Formula  Space group  System  Theory  Remark  Result  lab value
1T-SnS2  -  point defect Sb_Sn, -2.4% biaxial strain in the (0001) plane, 1/9 doping  LDA  doubtful: it includes the strain energy of another functional's geometry  ΔE_sub 1.07 eV  -
AlScO3  R32, #155  point defect P_O (next to 2 Al and 2 Sc), on 1 of 24 sublattice sites  r²SCAN  -  total spin moment per cell 1 Bohr magnetons; largest local magnetic moment (spin contribution) 0.337 Bohr magnetons  -
(100)-oriented TiZrO4 surface  Pmma, #51  slab thickness = 3.9 Å  HSE  -  computed energy gap 4.55 eV  bulk TiZrO4 (alloy, Pbcn): band gap 3.65 eV (diffuse reflectance at room temperature)
(010)-oriented InI surface  Cmcm, #63  slab thickness = 18.7 Å  GGA-PBEsol  -  VBM depth below vacuum 4.57 eV  -
(001)-oriented BiPO4 surface  Cmcm, #63  slab thickness = 14.4 Å  GGA-PBEsol  -  E_vac − E_CBM 3.47 eV  -
L10 PtNi  P4/mmm, #123  -  r²SCAN  -  DOS within ~0.4 eV of EF 1.010 states/eV per atom; electron spin polarization in an energy window around EF -58.32 %; largest local magnetic moment (spin contribution) 0.915 Bohr magnetons  Ni0.5Pt0.5 (alloy, Fm-3m): ordered moment 0.28 μB (for Ni, magnetic diffuse neutron scattering)
(100)-oriented tetragonal ZrO2 surface  -  slab thickness = 9.1 Å  vdW-DF-cx  doubtful: it includes the strain energy of another functional's geometry  γ_surf 1.70 J/m²  ZrO2 (tetragonal, P42/nmc): mean surface energy 0.9 J/m² (nanostructure, surface enthalpy, nanocrystalline samples, area from XRD crystallite size, oxide melt solution calorimetry)
(11-20)-oriented ZnHgTe2 surface  R3m, #160  slab thickness = 8.9 Å  r²SCAN  -  VBM depth below vacuum 5.33 eV  -
SnGe9  R3m, #160  point defect In_Sn, on 1 of 4 sublattice sites  vdW-DF-cx  -  DOS within ~0.4 eV of EF 0.078 states/eV per atom  -
Ga2NAs  R3m, #160  -  GGA-PBE  -  volume 18.1 A^3/atom  -
VCdAgO4  Pnma, #62  -  GGA-PBE  -  a-axis length 10.02 Å; lattice parameter b 7.064 Å; cell parameter along the c axis 5.524 Å  a = 9.786, b = 6.994, c = 5.439 Å (diffraction, on the paper's own axes)
(11-20)-oriented TiNbN2 surface  P3m1, #156  slab thickness = 4.8 Å  r²SCAN  doubtful: it includes the strain energy of another functional's geometry  γ_surf 1.37 J/m²  -
CoCO3  R-3c, #167  -  HSE  -  computed energy gap between occupied and unoccupied states 4.441 eV; largest local magnetic moment (spin contribution) 2.661 Bohr magnetons  -
cobalt pentlandite (Co9S8)  -  point defect Ga_Co (6-fold site), on 1 of 18 sublattice sites  r²SCAN  -  a-axis length 9.846 Å; average distance from the dopant site to its 6 nearest neighbors 2.471 Å; ΔV_atom/V_atom 4.019 %  -
LaAlO3  Imma  -  r²SCAN+D3(BJ)  -  highest phonon frequency at q = 0 for the cell used in the calculation 778.6 cm-1  -
(100)-oriented cristobalite-type BAsO4 surface  -  slab thickness = 4.6 Å  GGA-PBE  -  γ_surf 1.32 J/m²  -